Computed values

formula & symmetry & method & remark & C33 [GPa] & C44 [GPa] & C66 [GPa] & experimental value \\
\hline
ZrSi2 & Cmcm & r2SCAN0 & perhaps far from converged in the k-mesh & 331 & 119 & 126 & - \\
matlockite-type BaClF & - & r2SCAN+rVV10 & - & 70.1 & 22.1 & 27.0 & C33 = 65.6 GPa (sound velocities), C44 = 20.4 GPa (sound velocities), C66 = 23.8 GPa (sound velocities) \\
chalcopyrite ZnSiP2 & I-42d & LDA & - & 151 & 75.4 & 74.2 & - \\
chalcopyrite AgGaSe2 & I-42d & AM05 & - & 68.8 & 25.4 & 29.5 & C33 = 70.7 GPa (inelastic neutron scattering), C44 = 21.2 GPa (inelastic neutron scattering), C66 = 24.7 GPa (inelastic neutron scattering) \\
B$_{12}$Zr & Fm$\bar{3}$m & r2SCAN+rVV10 & - & 452 & 269 & 269 & C44 = 265 GPa (low-temperature measurement) \\
BaCrO$_{4}$ & Pnma & LAK & - & 117 & 6.6 & 18.6 & - \\
α-Al$_{2}$O$_{3}$ & R$\bar{3}$c & PBE & - & 452 & 130 & 149 & C33 = 500.9 GPa (sapphire, single crystal), C44 = 147.4 GPa (sapphire, single crystal, 298 K, resonance), C66 = 167 GPa (trigonal, single crystal) \\
C15 Al$_{2}$Ca & - & r2SCANh & - & 124 & 44.7 & 44.7 & - \\